At the r2SCAN level, kesterite-type ZnCu2GeSe4 shows a D_calc of 5.539 g/cm3, an average nearest-neighbor distance of 2.406 angstrom, an a of 5.599 angstrom, a c of 11.11 angstrom and a mean Se–neighbor distance (4 nearest neighbors) of 2.418 angstrom. In the lab, it shows a = 5.61 Å (X-ray diffraction). In the lab, ZnCu2GeSe4 (tetragonal) shows a density of 5.52 g/cm³ (calculated from X-ray cell).
At the r2SCAN level, AuRaTeF (P4/nmm) shows a D_calc of 9.158 g/cm3, an average nearest-neighbor distance of 2.816 angstrom, an a of 4.692 angstrom, a c of 9.383 angstrom and a mean bond length between the Te site and its 4 nearest neighbours of 2.873 angstrom.
At the r2SCAN level, Ag2Ba2SO3 (Fmmm) shows a D_calc of 6.123 g/cm3, an average nearest-neighbor distance of 2.376 angstrom, an a of 7.743 angstrom, a lattice constant b of 8.874 angstrom, a c of 9.007 angstrom and a mean O–neighbor distance (2 nearest neighbors) of 2.199 angstrom.
According to r2SCAN+D3(BJ), 1T-GeS2 (P-3m1) has a D_calc of 3.861 g/cm3, an average nearest-neighbor distance of 2.401 angstrom, an a of 3.405 angstrom, a c of 5.859 angstrom and a minimum distance from Ge to any other atom of 2.401 angstrom. In the lab, GeS2 (phase not stated) shows a density of 3.01 g/cm³.
According to r2SCAN+D3(BJ), PtSnNbS6 (P3m1) has a D_calc of 5.407 g/cm3, an average nearest-neighbor distance of 2.474 angstrom, an a of 3.529 angstrom, a c of 17.06 angstrom and a mean bond length between the Nb site and its 6 nearest neighbours of 2.505 angstrom.
At the PBEsol level, Al3InP2As2 (Cm) shows a D_calc of 3.715 g/cm3, an average nearest-neighbor distance of 2.407 angstrom, an a of 13.28 angstrom, a lattice constant b of 4.010 angstrom, a c of 6.947 angstrom and an angle between the a and c axes of the conventional cell of 100.0 deg.
At the HSE06 level, Sr4BrCl7 (Pm) shows a D_calc of 2.979 g/cm3, an average nearest-neighbor distance of 2.948 angstrom, an a of 7.451 angstrom, a lattice constant b of 4.631 angstrom, a c of 10.96 angstrom and an angle between the a and c axes of the conventional cell of 90.66 deg.
At the r2SCAN level, CuAg2AsTe4 (I-4) shows a D_calc of 6.040 g/cm3, an average nearest-neighbor distance of 2.615 angstrom, an a of 6.322 angstrom, a c of 11.89 angstrom and a mean bond length between the Te site and its 4 nearest neighbours of 2.688 angstrom.
According to r2SCAN, HfCaN2 (R-3m) has a D_calc of 6.435 g/cm3, an average nearest-neighbor distance of 2.189 angstrom, an a of 3.367 angstrom, a c of 19.44 angstrom and a mean bond length between the Ca site and its 2 nearest neighbours of 2.181 angstrom.
At the r2SCAN level, Al2MgGe2 (P-3m1) shows a D_calc of 3.779 g/cm3, an average nearest-neighbor distance of 2.585 angstrom, an a of 4.093 angstrom, a c of 6.770 angstrom and a mean bond length between the Mg site and its 6 nearest neighbours of 2.878 angstrom. In experiments on it, a = 4.117, c = 6.787 Å (X-ray powder diffraction).
At the r2SCAN level, Ca4AsSeSCl (I-4m2) shows a D_calc of 3.144 g/cm3, an average nearest-neighbor distance of 2.872 angstrom, an a of 5.834 angstrom, a c of 11.85 angstrom, a mean S–neighbor distance (6 nearest neighbors) of 2.909 angstrom and a mean Se–neighbor distance (6 nearest neighbors) of 2.959 angstrom.
At the r2SCAN level, TiRhAs (F-43m) shows a D_calc of 7.448 g/cm3, an average nearest-neighbor distance of 2.538 angstrom, an a of 5.860 angstrom and a mean bond length between the Rh site and its 8 nearest neighbours of 2.538 angstrom.
According to r2SCAN, Zr3TaCN3 (P4mm) has a D_calc of 8.873 g/cm3, an average nearest-neighbor distance of 2.237 angstrom, an a of 3.234 angstrom, a c of 9.101 angstrom and a mean bond length between the Zr site and its 6 nearest neighbours of 2.288 angstrom.
According to r2SCAN, TiZn2O4 (C2/m) has a D_calc of 5.112 g/cm3, an average nearest-neighbor distance of 1.916 angstrom, an a of 10.53 angstrom, a lattice constant b of 3.073 angstrom, a c of 5.193 angstrom and an angle between the a and c axes of the conventional cell of 110.2 deg. When TiZn2O4 (spinel, Fd-3m) is measured, the density is 5.12 g/cm³.
At the r2SCAN level, AlBiF6 (R-3) shows a D_calc of 5.249 g/cm3, an average nearest-neighbor distance of 1.868 angstrom, an a of 5.198 angstrom, a c of 14.19 angstrom and a mean bond length between the Al site and its 6 nearest neighbours of 1.809 angstrom.
According to r2SCAN+D3(BJ), Nb3TaC2Se4 (Cm) has a D_calc of 7.672 g/cm3, an average nearest-neighbor distance of 2.383 angstrom, an a of 18.22 angstrom, a lattice constant b of 3.319 angstrom, a c of 5.756 angstrom and an angle between the a and c axes of the conventional cell of 95.97 deg.